Task: estimate the DFT-r2SCAN result for a thin (100)-oriented layer of Sn2AgRh2 (about 11 Å thick (on the ordered crystal's own axes), with Ir for the outermost Rh).
Answer: DOS within ~0.2 eV of E_F 0.502 states/eV per atom

Task: estimate the N12-SX result for a thin (100)-oriented layer of AgMgRbTe2 (about 9 Å thick).
Answer: electron affinity 2.2 eV

Q: What does SG4 give for monoclinic Ba4GeTeBr2 in P2/m?
A: The E_form is -1.5 eV atom⁻¹.

Task: estimate the DFT-PBEsol result for hexagonal GaHf4GeC2(11-20) in P-6m2 (4.9 Å film).
Answer: calculated band gap 0.0 eV

Q: What does DFT (LDA) give for a N-on-S substitution (site 7 of 7) in rhombohedral Zn6MgS7 in R3m (1 in 21) (remark: doubtful)?
A: The net spin magnetization integrated over the cell is 0.403 μB and the largest atomic spin magnetic moment is 0.151 μB.

Task: estimate the r²SCAN-L result for a Hg-on-Zn substitution in orthorhombic Zn2PdPt5 in Pbam (1 in 8).
Answer: DOS within ~0.4 eV of E_F 0.816 states/eV per atom

Task: estimate the DFT-PBEsol result for monoclinic Sn4Se3S2 in Cm.
Answer: E_form -0.4 eV atom⁻¹

Task: estimate the DFT-PBEsol result for neutral Fe on the Pt site in orthorhombic Ni3Pt2Fe3 in Pmmm (32-atom cell, from the pure elements).
Answer: formation energy E_f 0.8 eV

Q: What does MACE-MPA-0 (machine-learned potential) give for orthorhombic CdSnSTe in Pmmn?
A: The V/N is 27 Å3/atom.

Task: estimate the RS-DDH result for Cl substituting for Br in Sr2H2BrI in P4mm (1 in 4).
Answer: calculated largest gap near E_F 5.379 eV and calculated highest occupied to lowest unoccupied eigenvalue gap 5.379 eV

Q: What does DFT-HSE06 give for a neutral Pt vacancy in V6PtGa in Pm-3 (32-atom cell, from the pure elements) (remark: doubtful: it includes the strain energy of another functional's geometry)?
A: The formation energy E_f is 6.0 eV.

Task: estimate the DFT-PBEsol result for Ta3MoRu10Co2 in I4/mmm.
Answer: DOS within ~0.4 eV of E_F 1.055 states/eV per atom and energy relative to the composition-weighted average of Ta2Ru5Co and Mo2Ru5Co in their P4/mmm forms -3.018 meV atom⁻¹

Task: estimate the DFT-PBEsol result for MgFe4Sn6 in I-42m.
Answer: softest optical mode frequency at q = 0 (negative if unstable) -119.4 cm^-1

Q: What does DFT-HSE06 give for tetragonal Ti5CN4 in I4/mmm (remark: doubtful: it includes the strain energy of another functional's geometry)?
A: The E_form is -1.7 eV atom⁻¹.

Task: estimate the HSEsol result for the (100) surface of GaAl2N3 in C2/m (12.3 Å film).
Answer: ionization energy 5.3 eV

Q: What does DFT-r2SCAN give for triclinic In4Cu4TeSe3S4 in P1?
A: The bulk modulus K is 62 GPa.

Task: estimate the r²SCAN+D3(BJ) result for a two-dimensional structure of monoclinic PtSn2S6 in C2/m (1 layer).
Answer: avg. NN distance r_NN 2.463 Å, thickness excluding van der Waals radii 2.980 Å, unit-cell edge length a 3.617 Å and unit cell dimension b 18.70 Å

Task: estimate the DFT-HSE06 result for cubic CoCaNaH6(110) in F-43m (7.3 Å film).
Answer: ionization energy 6.5 eV

Task: estimate the DFT-r2SCAN result for the (10-10) surface of Y3Pd2Zn in P-3m1 (12.8 Å film).
Answer: DOS within ~0.2 eV of E_F 0.633 states/eV per atom

Q: What does DFT-r2SCAN give for the neutral Ti self-interstitial in tetragonal Ni2TiHfGe4 in P4mm (32-atom cell, from the pure elements)?
A: The formation energy E_f is 1.3 eV.

Task: estimate the DFT-PBEsol result for a neutral H interstitial in tetragonal Ni8Mo in I4/mmm (27-atom cell, Mo-rich).
Answer: formation energy E_f -0.2 eV

Q: What does DFT-r2SCAN give for Mo substituting for Ta (site 1 of 3) in TiTa3Nb2C3 in P3m1 (1 in 12)?
A: The unit-cell edge length a is 3.102 Å, the c-axis lattice parameter is 14.81 Å, the ⟨d⟩ from the doped site to its 3 NNs is 2.151 Å and the relative change in mean atomic volume is -0.477 %.

Q: What does DFT-r2SCAN give for monoclinic AuNa3K2O4 in C2/m?
A: The calculated largest gap near E_F is 2.227 eV and the calculated highest occupied to lowest unoccupied eigenvalue gap is 2.227 eV.

Q: What does DFT-r2SCAN give for monoclinic NbHf4C2N3 in C2/m?
A: The DOS within ~0.4 eV of E_F is 0.274 states/eV per atom.

Q: What does r²SCAN+SOC give for a neutral Cu vacancy in Ba2PtCuSb2 in P-6m2 (24-atom cell)?
A: The DOS within ~0.4 eV of E_F is 0.459 states/eV per atom.

Task: estimate the DFT (LDA) result for the (10-10) surface of W3Mo3Al2 in R32 (6.0 Å film) (remark: doubtful: it includes the strain energy of another functional's geometry).
Answer: γ_surf 3.5 J m-2

Q: What does DFT-PBEsol give for a Pd-on-Ca substitution in brownmillerite dicalcium aluminate (25% Pd)?
A: The net spin magnetization integrated over the cell is 2 μB and the largest atomic spin magnetic moment is 1.186 μB.

Q: What does MS0 give for AlCr2Ti2C3 MAX phase?
A: The DOS within ~0.4 eV of E_F is 0.388 states/eV per atom, the near-E_F spin polarization is 32.54 % and the largest atomic spin magnetic moment is 1.961 μB.

Q: What does HLE17 give for monoclinic Al4NAs3 in C2?
A: The DOS within ~0.4 eV of E_F is 0.109 states/eV per atom.

Task: estimate the r²SCAN+rVV10 result for an As-on-Se substitution (site 1 of 5) in monoclinic Mo2Nb2S3Se5 in Cm (1 in 15).
Answer: DOS within ~0.4 eV of E_F 0.432 states/eV per atom

Q: What does DFT-r2SCAN give for orthorhombic CdTe (cadmium telluride) in Pbca?
A: The V/N is 37 Å3/atom.
Measurements on CdTe (F-43m) find a volume of 34.01 Å³/atom (diffraction).

Task: estimate the DFT (LDA) result for a two-dimensional structure of monoclinic Pt3HfSe8 in C2/m (1 layer).
Answer: calculated direct band gap 0.824 eV